First-principles data

Calculations on Mg2Sn3O8 [C2/m] with GGA-PBEsol yield an energy of formation of -2.01 eV per atom.

With LDA, we obtain for the Ru-Rh-Co compound Ru5Rh3Co4 [P3m1] (remark: doubtful: it includes the strain energy of another functional's geometry) an energy of formation of 0.08 eV per atom.

Calculations on the Sr-Ni-Sn-Pb compound SrNiSn2Pb [Imm2] with r²SCAN yield an energy of formation of -0.39 eV per atom.

With LDA, we obtain for the Mg-Sc-Zn compound MgSc2Zn [P4mm] (remark: doubtful: it includes the strain energy of another functional's geometry) an energy of formation of -0.11 eV per atom.

Calculations on B2Al8P2Sb7As [Pm] with HSE (remark: doubtful: it includes the strain energy of another functional's geometry) yield an energy of formation of -0.15 eV per atom.

Calculations on In6N3PAs2 [P31m] with PET-OMAD-S (machine-learned potential) yield an energy of formation of 0.10 eV per atom.

As measured, Au3Cu (phase not stated) has a formation enthalpy of -0.0417 eV/atom (298 K). With GGA-PBEsol, we obtain for the Au-Cu compound Au3Cu [Pmmm] an energy of formation of -0.03 eV per atom.

With PET-MAD-S 1.6 (machine-learned potential), we obtain for RaFAt [P4/nmm] an energy of formation of -3.09 eV per atom.

With rev-vdW-DF2, we obtain for Ba4Ca5Se3Te6 [C2] (remark: doubtful: it includes the strain energy of another functional's geometry) an energy of formation of -1.83 eV per atom.

Calculations on Sc2FeSiGe [C2/m] with LDA (remark: doubtful: it includes the strain energy of another functional's geometry) yield an energy of formation of -0.88 eV per atom.

With MACE-MPA-0 (machine-learned potential), we obtain for Zr6Mn7 [R-3m] an energy of formation of -0.10 eV per atom.

Calculations on Rb2BaCd2S4 [C2/m] with r²SCAN yield an energy of formation of -1.37 eV per atom.

In experiments on VCl3 (R-3), the formation enthalpy is -580.8 kJ/mol, or -1.505 eV/atom (298 K, standard value quoted from the CRC Handbook). With rVV10, we obtain for vanadium(III) chloride (VCl3) [C2/m] an energy of formation of -1.46 eV per atom.

With OFR2, we obtain for the Pd-Au compound PdAu7 [Fm-3m] an energy of formation of -0.04 eV per atom.

With HSE, we obtain for MgCd3S2Se2 [R3m] an energy of formation of -0.95 eV per atom.

Measurements on Sr2Si (Pnma) find a formation enthalpy of -119.1 kJ/mol (powder, 298 K, Knudsen effusion mass spectrometry and weight loss). With GGA-PBEsol, we obtain for distrontium silicide (Sr2Si) [Pnma] an energy of formation of -0.39 eV per atom.